Calculated properties

| Formula | Space group | System | Method | Remark | Result | experimental value |
|---|---|---|---|---|---|---|
| YGa₂AlN₄ | Pm, monoclinic | +1.6% axial strain in the [100] direction | GGA-PBEsol | - | strain energy 1.708 meV per atom; longitudinal stress in uniaxial tension (+) or compression (−) 2.899 GPa | - |
| rock-salt KCl | Fm-3m | - | DFT-LDA | - | calculated E_gap 5.1 eV | band gap 8.5 eV |
| B2AlSb3 | P3m1 | - | PET-MAD-S 1.6 (machine-learned potential) | without LO-TO splitting | highest Γ-point phonon frequency 583 cm^-1 | - |
| TlGaSSe | - | sheet | GGA-PBEsol | - | mean nearest-neighbour (NN) spacing 2.527 Å; thickness between the outermost atoms 5.050 Å; unit cell dimension a 3.831 Å; Tl-site bond length averaged over the 4 nearest neighbours 2.577 Å | - |
| kagome FeGe | - | ferromagnetic | DFT-LDA | - | heat of formation -0.1 eV atom⁻¹ | - |
| Zn₄S₂SeTe | Pmm2, orthorhombic | - | Stillinger-Weber (force field) | - | volume per atom 23 Å^3/atom | - |
| WNb₂CN₂ | C2, monoclinic | - | GGA-PBE | doubtful: it includes the strain energy of another functional's geometry | heat of formation -0.8 eV atom⁻¹ | - |
| Mg6As2BiSb | Ama2 | - | SevenNet-l3i5 (machine-learned potential) | - | heat of formation -0.4 eV atom⁻¹ | - |
| CoCu₂Al₃ | Fmm2, orthorhombic | external pressure of 10 GPa | GGA-PBE | - | volume per atom 13 Å^3/atom | - |
| MnTe | P6₃/mmc, hexagonal | biaxially strained by +3.6% in the (0001) plane, cell otherwise fixed | GGA-PBEsol | - | mean nearest-neighbour (NN) spacing 2.835 Å; shortest Mn–neighbor distance in the first coordination shell 2.835 Å; longest Mn bond length in the first coordination shell 3.095 Å | - |
| Li₂PdP₂O₇ | Imma, orthorhombic | +2.25% strain along the [100] axis, no transverse cell relaxation | GGA-PBE | - | conduction-band effective mass 3.61 m_0 | - |
| CdIn₂GeO₆ | P-6m2, hexagonal | - | LAK | - | average DOS within approximately ±0.2 eV of the Fermi level 0.070 states/eV per atom | - |
| NaBeAs | P6₃/mmc, hexagonal | P63/mmc before relaxation | GGA-PBE | - | unit cell dimension a 3.835 Å; lattice parameter c 9.017 Å; crystal density 3.093 g/cc; mean nearest-neighbour (NN) spacing 2.529 Å; shortest Be nearest-neighbor distance 2.214 Å | a = 3.82, c = 8.948 Å (single crystal, powder and single-crystal diffraction), density 3.16 g/cm³ (Ni2In type, directly measured density) |
| Sr₂ZrSnO₆ | I4/m, tetragonal | +0.75% (001) biaxial strain | r²SCAN | - | volume per atom 14 Å^3/atom | - |
| α-Bi₂SeO₅ | Aem2, orthorhombic | biaxially strained by -4.5% in the (100) plane, cell otherwise fixed | DFT-LDA | - | conduction-band effective mass 0.73 m_0 | - |
| PbCdTe₂ | R-3m, rhombohedral | - | GGA-PBEsol | - | crystal density 7.926 g/cc; mean nearest-neighbour (NN) spacing 3.068 Å; unit cell dimension a 4.407 Å; lattice parameter c 21.48 Å; Te-site bond length averaged over the 6 nearest neighbours 3.114 Å | - |